compound, space group, case, observed, method, remark, result
Li2CN2, "I4/mmm, tetragonal", +0.5% (001) biaxial strain, unstrained Li2CN2 (I4/mmm): volume = 11.78 Å³/atom (diffraction), LDA, -, volume 11.1 Å³ per atom
Sc3Ag3VTe8, "R-3m, rhombohedral", -, -, PET-OMat-S (machine-learned potential), without LO-TO splitting, highest zone-center phonon 211 cm⁻¹
SrMg2SnGe, "I4mm, tetragonal", -, -, PBEsol, -, calculated band gap 0.00 eV
ordered In0.5Al0.5Te, "R-3m, rhombohedral", -, -, RPA@r2SCAN, -, formation energy -0.41 eV per atom
WRh, "Pmma, orthorhombic", -, -, r2SCAN+SOC, -, density of states within about 0.4 eV of the Fermi level 0.551 states/eV per atom
PtSi, "P6_3/mmc, hexagonal", at the lattice parameters of PtGe, -, PBEsol, -, bulk modulus 134 GPa
Mg3MoN4, Pmn21, +0.75% biaxial strain in the (010) plane, -, PBEsol, doubtful, hole mass (harmonic mean over directions) 1.684 m_e
RuPtPdSi3, "P4mm, tetragonal", -, -, LDA, -, formation energy -0.40 eV per atom
C6Cl8O4, P-1, at 3 GPa, -, rVV10, -, volume 15.7 Å³ per atom
MgCu5, "P-62m, hexagonal", -, -, PBEsol, -, formation energy -0.02 eV per atom
Pt3Ni4, "R3, rhombohedral", -, -, r2SCAN+rVV10, -, calculated band gap 0.00 eV
ordered Cd0.75Hg0.25S, "Amm2, orthorhombic", -, -, mBEEF, -, volume 25.9 Å³ per atom
CrC, "I4_1/amd, tetragonal", at the lattice parameters of CrB, -, TASK, "doubtful: a control may not isolate what it is meant to, or may not be quite as described", density of states within about 0.2 eV of the Fermi level 0.538 states/eV per atom; spin polarisation near the Fermi level 4.49 %; largest spin moment on one atom 2.290 μB
Sc3CoPt2, "P4/mmm, tetragonal", +1.5% (001) biaxial strain, -, PBEsol, doubtful, spin polarisation near the Fermi level -4.84 %; largest spin moment on one atom 0.665 μB
Y3Ru2Zn4, "C2/m, monoclinic", +1% (001) biaxial strain, -, PET-OMat-S (machine-learned potential), -, "energy relative to the unstrained cell 1.413 meV/atom; mean in-plane stress, positive in tension 1.158 GPa"
CrMnSe4, "C2/m, monoclinic", -, -, r2SCAN+rVV10, -, density 5.691 g/cm³; mean distance to the nearest neighbour 2.478 Å; lattice constant a 12.88 Å; lattice constant b 3.545 Å; lattice constant c 6.144 Å; β of the conventional cell 118.4 °
Ba2AgSbO6, "I4/m, tetragonal", +1.2% uniaxial deformation along [001], -, r2SCAN, -, volume 14.7 Å³ per atom
VReSe4, "Cm, monoclinic", under an applied pressure of 6 GPa, -, HSE06+D3(BJ), -, volume 17.2 Å³ per atom
Be2ZnCd2SSe4, "Cm, monoclinic", "Cm-type order, 67% pairs of dissimilar atoms", -, PBEsol0, -, calculated band gap 3.07 eV
Co4P6N12S, "I-43m, cubic", -, -, TASK, not the ground state, magnetic moment 0.52 μB per atom
CaPtO3, "P6_3mc, hexagonal", -, -, PBEsol, -, hole mass (harmonic mean over directions) 1.823 m_e
NiCu5, Cmmm, at 10 GPa, -, vdW-DF2, -, calculated band gap 0.00 eV
Pb2AlNbO6, "Fm-3m, cubic", -, -, RPA@r2SCAN, -, formation energy -2.35 eV per atom
K3TeO3F3, "R3, rhombohedral", +3% (0001) biaxial strain, -, MS2, -, calculated smallest direct gap 3.337 eV
TiCr5In2, "P-4m2, tetragonal", -, -, OFR2, -, formation energy 0.33 eV per atom
Y5Ti3N8, R-3m, -, -, LDA, -, density of states within about 0.4 eV of the Fermi level 0.285 states/eV per atom
AuInS2, P42/m, -, -, PBEsol+D3(BJ), -, calculated band gap 2.66 eV
MoO2, "R3m, rhombohedral", -, -, rev-vdW-DF2, -, bulk modulus 103 GPa
CaCdGa3, I-4m2, -, -, LDA, -, density of states within about 0.2 eV of the Fermi level 0.202 states/eV per atom
Pb2Zr3O8, "C2/m, monoclinic", -, -, r2SCAN, -, volume 16.0 Å³ per atom
HP1-SiS2, "P2_1/c, monoclinic", -, -, GLLB-SC, -, electron effective mass 0.70 electron masses
Ca5PdCu4, "P4/mmm, tetragonal", -, -, PET-OMAD-S (machine-learned potential), -, bulk modulus 45 GPa